Calculated properties

rhombohedral germanium selenide
functional: r2SCAN+rVV10
compression modulus: 39 GPa
lab value: GeSe (Pnma): bulk modulus 37.9 GPa

beta-gallium(III) selenide
functional: AMSET without the carriers' screening of phonons (r2SCAN's bands fitted to HSE06's, with spin-orbit coupling)
AMSET best-axis power factor S²σ at optimal hole doping at 900 K: 8.5 μW/(cm K²)
AMSET-predicted p-type electrical conductivity at a carrier density of 10¹⁹ cm⁻³ and T = 900 K: 5 S/cm
hole drift mobility μ computed using AMSET at a carrier density of 10¹⁹ cm⁻³ and 900 K: 3 cm² V⁻¹ s⁻¹

orthorhombic VCrKO3F3 in P2_12_12_1, temperature: 300
functional: Boltzmann equation in PET-OMat, on a structure that the potential relaxed and DFT didn't
MLIP-BTE ⟨κ_lat⟩ at 300 K: 1.37 W/(m·K)
MLIP-BTE lattice thermal conductivity κL in the best-conducting direction at 300 K: 1.71 W/(m·K)
lattice contribution to the thermal conductivity at 300 K, minimized over direction (Boltzmann equation, ML interatomic potential): 1.03 W/(m·K)
anisotropy factor κ_lat(max)/κ_lat(min) at T = 300 K from the BTE with MLIP force constants: 1.66
average isotopically pure lattice thermal conductivity at 300 K (BTE, machine-learning potential): 1.37 W/(m·K)
phonon ⟨Γ/ω⟩ at 300 K (MLIP, BTE): 3.49 %

tetragonal Au-Zn compound AuZn2 in I4/mmm
functional: r2SCAN meta-GGA
volume: 15.3 Å³ per atom